Simulation summary

GGA-PBEsol gives InNbO4 (P2/c) (+1% biaxial strain in the (001) plane) a mean electron mass of 1.07 electron masses.
r²SCAN gives MgBeHg4Se6 (magnesium beryllium mercury selenide) (P3m1) (remark: doubtful: the gap is so narrow that the bands may be crossed or inverted) a computed smallest direct gap of 0.058 eV.
When CdTe (P63mc) is measured, the band gap is 1.47 eV (film, UV-Vis absorption). When unstrained CdTe (F-43m) is measured, the hole mass is 0.72 m_e. HSE gives wurtzite CdTe (+2.4% shear deformation between [11-20] and [1-100]) a computed smallest direct gap of 1.492 eV, a hole mass (harmonic mean over directions) of 0.273 m_e, an energy relative to the unstrained cell of 0.870 meV/atom and a shear stress of 0.329 GPa.
SevenNet-l3i5 (machine-learned potential) gives La5As4Bi (R-3m) an energy of formation of -1.49 eV per atom.
PBEsol+DMFT predicts that NiAgAs (nickel silver arsenide) (F-43m) has a computed band gap of 0.00 eV.
BLYP gives TaMo2 (Fd-3m) (remark: doubtful: it includes the strain energy of another functional's geometry) an energy of formation of 0.09 eV per atom.
HISS gives body-centered cubic V a density of states within about 0.2 eV of the Fermi level of 1.259 states/eV per atom and a mean Fermi velocity of 5.384 10⁵ m/s.
r²SCANh gives Cd4SSe3 (Pmm2) (lattice fixed to that of Hg4SSe3) a computed smallest direct gap of 1.587 eV.
r²SCAN predicts that Hf2ZrVN4 (hafnium zirconium vanadium nitride) (Pmmm) (under 9 GPa pressure) has a lattice constant a of 3.161 Å, a lattice constant b of 4.440 Å, a lattice constant c of 6.221 Å, a density of 10.56 g/cm³, a mean distance to the nearest neighbour of 2.194 Å and a shortest distance from V to its first shell of neighbours of 2.180 Å.
r²SCAN predicts that PdSnTe3Se (P3m1) (+0.75% (0001) biaxial strain) has a strain normal to the (0001) plane of -1.214 %.
LDA predicts that C3H9ClSi (P2_1/m) (under 4 GPa pressure) has a hole mass (harmonic mean over directions) of 1.432 m_e.
HSE predicts that CoAl2 (Fm-3m) has a volume of 14.5 Å³ per atom.
r²SCAN predicts that GeSn8C (R3m) (at 1.5 GPa) has a lattice constant a of 4.332 Å, a lattice constant c of 54.07 Å, a density of 5.862 g/cm³, a mean distance to the nearest neighbour of 2.580 Å, a shortest distance from C to its first shell of neighbours of 2.184 Å and a longest distance from C to its first shell of neighbours of 2.184 Å.
r²SCAN gives Y2CuAgSe4 (yttrium copper silver selenide) (C2/m) (ordered C2/m structure with 100% unlike-atom pairs) a volume of 24.6 Å³ per atom.
GW (G₀W₀@r²SCAN) predicts that InGa3BP5 (R3m) (-2.25% biaxial strain in the (11-20) plane) (remark: doubtful: the result may owe much to the strain of another method's geometry) has a computed smallest direct gap of 0.764 eV.
HSE predicts that Ga4GeSb2Te (Fmm2) (I-42m ordered phase) has a computed band gap of 0.80 eV.